Calculated properties

At the r²SCAN level, TaNCl (space group Pmmn) shows a volume of 18 Å³ per atom.
According to r²SCAN, monoclinic MoNbSr2O6 (space group P2_1/c) has a volume of 13 Å³ per atom.
According to r2SCAN+rVV10, monoclinic PtLiKTe2 (space group P2_1/m) has a volume of 28 Å³ per atom.
At the HSE06 level, tetragonal MoWF6 (space group P4/mmm) shows a volume of 17 Å³ per atom.
At the HSE06 level, triclinic BeB2O4 (space group P-1) shows a volume of 7 Å³ per atom.
According to r2SCAN+U+rVV10, orthorhombic MnBrCl (space group P2_12_12_1) has a volume of 24 Å³ per atom.
According to r²SCAN, LiScTl (space group P63/mmc) has a volume of 21 Å³ per atom.
According to r2SCAN+U, triclinic Ti2Tl2F9 (space group P1) has a volume of 17 Å³ per atom.
At the r²SCAN level, trigonal AlZn2Mn3 (space group P-3m1) shows a volume of 14 Å³ per atom.
At the r2SCAN+rVV10 level, orthorhombic Cu2Li4S3 (space group Fmmm) shows a volume of 16 Å³ per atom.
According to PBE, Ca2AuBi (space group P4/mmm) has a volume of 28 Å³ per atom.
According to r²SCAN, Ba3Al2Sn2 (space group Immm) has a volume of 36 Å³ per atom. As measured, it has a volume of 35.41 Å³/atom (diffraction).
At the r²SCAN level, tetragonal Ni2TaB2 (space group I4/mmm) shows a volume of 10 Å³ per atom.
According to r²SCAN, YCoC (space group P42/mmc) has a volume of 15 Å³ per atom.
According to r2SCANh, hexagonal CsXeF3 (space group P6_3/mmc) has a volume of 29 Å³ per atom.
At the r²SCAN level, monazite-(Nd) (NdPO4) shows a volume of 12 Å³ per atom. Measurements on NdPO4 (P21/c) find a volume of 12.14 Å³/atom (diffraction).
According to r²SCAN, trigonal Sn6Ba2Te9 (space group P-31m) has a volume of 36 Å³ per atom.
According to r2SCANh, rhombohedral AlGaP2 (space group R3m) has a volume of 20 Å³ per atom.
According to PBE, antifluorite K2O has a volume of 23 Å³ per atom. In the lab, it shows a volume of 22.22 Å³/atom (diffraction).
According to r²SCAN, rhombohedral ScKS2 (space group R-3m) has a volume of 23 Å³ per atom. In the lab, it shows a volume of 22.76 Å³/atom (292 K, diffraction).
At the PBE level, tetragonal Dy2GeTe (space group I4_1/amd) shows a volume of 28 Å³ per atom.
At the HSE06 level, triclinic Ni3Mg5Li2O10 (space group P-1) shows a volume of 9 Å³ per atom.
According to r²SCAN, tetragonal SnPt2U2 (space group P4/mbm) has a volume of 23 Å³ per atom.
At the r2SCAN+rVV10 level, tetragonal BiY4O4I (space group P4/mmm) shows a volume of 20 Å³ per atom.
At the r²SCAN level, Sr4Cd3Si5 (space group P-6m2) shows a volume of 26 Å³ per atom.
At the r²SCAN level, cubic FeAgCs2F6 (space group Fm-3m) shows a volume of 17 Å³ per atom.
At the r²SCAN level, tetragonal Th2BaS5 (space group I4/mcm) shows a volume of 26 Å³ per atom.
According to r²SCAN, trigonal Au3KSe2 (space group P-3m1) has a volume of 29 Å³ per atom.
At the r2SCAN+rVV10 level, CuPt-ordered In2SbAs (space group R3m) shows a volume of 31 Å³ per atom.
According to r2SCAN+rVV10, tetragonal CuTiGeAs (space group P4/nmm) has a volume of 15 Å³ per atom.
According to r2SCAN+rVV10, monoclinic Br2O5 (space group P2_1/c) has a volume of 16 Å³ per atom.
At the PBE level, kotulskite (PdTe) (space group P63/mmc) shows a volume of 22 Å³ per atom. Measurements on it find a volume of 21.17 Å³/atom (diffraction).